Simulation summary

Compound; Symmetry; System; Functional; Cell volume per atom [A^3/atom]; observed
Ni2CoTaO6; R3, no. 146; -; GGA-PBEsol; 10; -
2H-tantalum disulfide; -; -; r2SCAN+rVV10; 20; volume 19.18 Å³/atom (diffraction)
Cr3Fe; Cmcm, no. 63; -2.4% isotropic strain within the (001) plane; MEAM (force field); 12; -
BaCuSeF; P4/nmm, no. 129; -; r²SCAN; 20; -
Cu5Al2; I4/mmm, no. 139; pressurized to 2.5 GPa; r²SCAN; 12; -
carbon diselenide (CSe2); Pbcn, no. 60; pressurized to 2 GPa; HSE06+D3; 26; -
In2AlSe4; I-4, no. 82; -; r²SCAN; 29; -
BaCo2Ge; P63/mmc, no. 194; -; HSE; 23; -
Hf4MnFe3; P4/mmm, no. 123; pressurized to 8 GPa; GGA-PBEsol; 14; -
Hf2Cu2PbSiAs2; P-4m2, no. 115; -; HISS; 17; -
BiSbS3; Cc, no. 9; -; LDA; 24; -
Ti2I5Br; Amm2, no. 38; +3% isotropic strain within the (001) plane; HSE06+D3; 38; -
In2Al2NAs3; P3m1, no. 156; -; SevenNet-l3i5 (machine-learned potential); 23; -
Pt2TaS6; C2/m, no. 12; -; rVV10; 21; -
Sb2Se2Te; R-3m, no. 166; uniaxial [11-20] strain of +2%; r2SCAN+D3(BJ); 29; unstrained Sb2Se2Te (R3m): volume 28.79 Å³/atom (diffraction)
Tl2LiAgBr2Cl2; Pmm2, no. 25; -; GGA-PBEsol; 27; -